Sc2PbZrO6 (R3), neutral Pb interstitial, 30-atom cell by hybrid DFT (HSE06) => maximum host-atom displacement 1.854 Å
La2Pt4Ga3Si (#115), point defect Pt_Ga^{0} (5-fold site), 30-atom supercell, referenced to the pure elements by DFT (PBEsol) => formation energy 1.11 eV
PrCu2Si2 (100) (#139), 4.0 Å thick layer by DFT (PBEsol) => total magnetic moment per atom 0.43 μB/atom
LaSnO, film with its surfaces parallel to the (100) planes, about 10 Å thick, orientation given in the ordered crystal's axes, with lutetium in place of the outermost lanthanum by PBEsol+U => electron work function 3.43 eV
TiSnTaS6 (Cm), neutral S vacancy (next to 1 Ta and 2 Ti), 27-atom cell by rVV10 => near-Fermi-level density of states (DOS, window half-width ≈ 0.4 eV) 0.315 states/eV per atom
Nb2Mo3 (C2/m), (100) surface, 12.9 Å film by PET-OMat-S (machine-learned potential) => E_surf 2.53 J/m2
ScAg8 (I4/mmm), (110) surface, 12.2 Å film by r2SCAN+SOC => near-Fermi-level density of states (DOS, window half-width ≈ 0.2 eV) 0.452 states/eV per atom
PdCoO2 delafossite, point defect Sc_Co, 1-in-7 replacement by r2SCAN+rVV10 => substitution energy -4.91 eV
SrMg4La (#216), point defect Mn_Mg, 1-in-16 replacement by DFT (r2SCAN) => near-Fermi-level density of states (DOS, window half-width ≈ 0.4 eV) 0.779 states/eV per atom, spin polarisation of the electronic states near the Fermi level -4.53 %, net spin magnetisation per cell 4.634 Bohr magnetons, max. atomic spin moment ms 4.638 Bohr magnetons
Ba2Sr7 (0001) (#164), 12.3 Å thick layer by DFT (r2SCAN) => calculated energy band gap 0.00 eV
Sc2Te3 (0001) (#167), 6.6 Å thick layer by optPBE-vdW => calculated energy band gap 0.49 eV
Cu4TiTe4 (#121) by PET-OMat-S (machine-learned potential) => E_f -0.29 eV per atom
LaGaSe2 (#26) by DFT (r2SCAN) => E_f -1.60 eV per atom
TiMoSTe3 (P3m1), Ta substituting for Ti, 1 in 4 by DFT (r2SCAN) (remark: doubtful: it includes the strain energy of another functional's geometry) => substitution energy 1.04 eV
β-InSe, point defect Co_Se, Co doping level: 25% by r2SCAN+rVV10 => average nearest-neighbor distance at the 3-coordinate dopant site 2.307 Å, volume change per atom -15.50 %
CuAsO4 (#15), point defect Va_O^{0} (site 1 of 2), 36-atom supercell, referenced to the pure elements by DFT (PBEsol) => formation energy 1.88 eV
BaAl2S4 (#97) by hybrid DFT (HSE06) => calculated direct band gap 4.932 eV [experimental value: BaAl2S4 (cubic, Pa-3): band gap 4.1 eV]
MnFe2Co3 (010) (#65), 8.0 Å thick layer by DFT (r2SCAN) (remark: doubtful: it includes the strain energy of another functional's geometry) => E_surf 2.29 J/m2
Mo5RuAgAl (#25), point defect Sn_Al, 1-in-4 replacement by hybrid DFT (HSE06) => substitution energy 1.30 eV
CoIn2 (#140) by DFT (PBEsol) => V/N 18.3 Å^3/atom [experimental value: CoIn2 (Fddd): volume 18.46 Å³/atom (diffraction)]
Co4Zn (110) (#87), 7.8 Å thick layer by DFT (PBEsol) => near-Fermi-level density of states (DOS, window half-width ≈ 0.2 eV) 1.244 states/eV per atom, spin polarisation of the electronic states near the Fermi level -70.77 %, max. atomic spin moment ms 1.856 Bohr magnetons
Ni9Si2Sb (#123), point defect Sb_Ni^{0} (site 4 of 4), 48-atom supercell, referenced to the pure elements by DFT (PBEsol) => formation energy 3.00 eV
PbS2 (#58) by GW (G0W0 from r2SCAN) => calculated energy band gap 1.07 eV
Mg4La2PdAu (Amm2) by DFT (r2SCAN) => near-Fermi-level density of states (DOS, window half-width ≈ 0.4 eV) 0.573 states/eV per atom